{"compound": "orthorhombic KAs₂Te", "space_group": "Pnma", "method": "HSE", "calculated min. direct gap [eV]": 1.50}
{"compound": "orthorhombic NaVF₃", "space_group": "Fddd", "method": "r²SCAN+rVV10", "calculated min. direct gap [eV]": 2.15}
{"compound": "monoclinic SrAcVTcO₆", "space_group": "C2/m", "method": "r²SCAN", "calculated min. direct gap [eV]": 0.45}
{"compound": "monoclinic Rb₃HgF₅", "space_group": "C2/c", "method": "r²SCAN+rVV10", "calculated min. direct gap [eV]": 2.42}
{"compound": "tetragonal LiFeSe₂", "space_group": "I4̄2d", "method": "r²SCAN+rVV10", "calculated min. direct gap [eV]": 1.33}
{"compound": "cubic KPF₆", "space_group": "Fm3̄m", "experimental value": "KPF6 (phase not stated): density 2.55 g/cm³ (298 K)", "method": "r²SCAN0", "calculated min. direct gap [eV]": 11.00, "volumetric mass density [g cm⁻³]": 2.02, "formation energy with respect to competing phases [meV per atom]": 25}
{"compound": "cubic perovskite CsCdCl₃", "experimental value": "CsCdCl3 (P63/mmc): optical gap 4.75 eV (optical absorption)", "method": "HSE", "calculated min. direct gap [eV]": 3.72}
{"compound": "trigonal Zn₂AlAsTe₂", "space_group": "P3m1", "method": "HSE", "calculated min. direct gap [eV]": 1.74}
{"compound": "tetragonal Cs₃PdH₅", "space_group": "P4/mbm", "method": "HSE", "calculated min. direct gap [eV]": 3.38}
{"compound": "Cs3KO2", "space_group": "R-3m", "method": "HSE", "calculated min. direct gap [eV]": 2.08, "volumetric mass density [g cm⁻³]": 3.87, "formation energy with respect to competing phases [meV per atom]": 4}
{"compound": "trigonal Rb₂GeTeO₆", "space_group": "P3̄1c", "method": "HSE", "calculated min. direct gap [eV]": 4.74}
{"compound": "hexagonal K₃Zr₂Cl₉", "space_group": "P6₃/m", "method": "HSEsol", "calculated min. direct gap [eV]": 1.78, "volumetric mass density [g cm⁻³]": 2.56, "formation energy with respect to competing phases [meV per atom]": 28}
{"compound": "triclinic BPO₄", "space_group": "P1", "method": "HSE", "calculated min. direct gap [eV]": 9.47}
{"compound": "cubic CoSbS", "space_group": "P2₁3", "experimental value": "CoSbS (pararammelsbergite type, Pbca): band gap 0.5 eV (thermal gap, from data above 600 K, resistivity vs temperature)", "method": "HSE", "calculated min. direct gap [eV]": 1.58}
{"compound": "orthorhombic AlPO₄", "space_group": "Fddd", "method": "HSE", "calculated min. direct gap [eV]": 7.42}
{"compound": "suredaite (PbSnS₃)", "experimental value": "band gap 1.05 eV (orthorhombic)", "method": "HSE", "calculated min. direct gap [eV]": 1.64}